Benchmark for C11H8BrNO3 (P-1)

Volume
- calculated, r2SCAN+rVV10: 10.62 Å³/atom
- expt.: 11.15 Å³/atom (93 K, diffraction)